Calculated properties

Zr₂Ta₂NbNi (C2/m, no. 12); r2SCAN (remark: doubtful: the average over energy may be far from the value at the Fermi level itself, and can even change the other way); electronic DOS in a window of about ±0.2 eV centered on the Fermi energy 0.912 states/eV per atom
Ba₄Sn₃Ge₉ (Cm, no. 8), -1.6% uniaxial strain parallel to [001]; r2SCAN; cell parameter a 11.50 angstrom; lattice parameter b 11.40 angstrom; length of lattice vector c 8.466 angstrom; mass per unit volume 6.112 g/cm^3; average nearest-neighbor distance ⟨dNN⟩ 2.821 angstrom; minimum first-shell distance around Ba 3.403 angstrom
Mn₂SiGe (P2₁, no. 4), ε_biax = +1.6% in the (001) plane, all other strains zero; PBEsol+DMFT; largest persistent d-electron local moment in the paramagnet 0.986 μB; maximum instantaneous local moment of a d shell 2.131 μB; mass enhancement m*/m 2.187
germanium disulfide (P6₃/mmc, no. 194); LDA (remark: doubtful: it relaxed to a cell whose proportions differ from the given one's by over 8%); average volume per atom 17.8 A^3/atom [observed: GeS2 (I-42d): volume = 22.88 Å³/atom (diffraction)]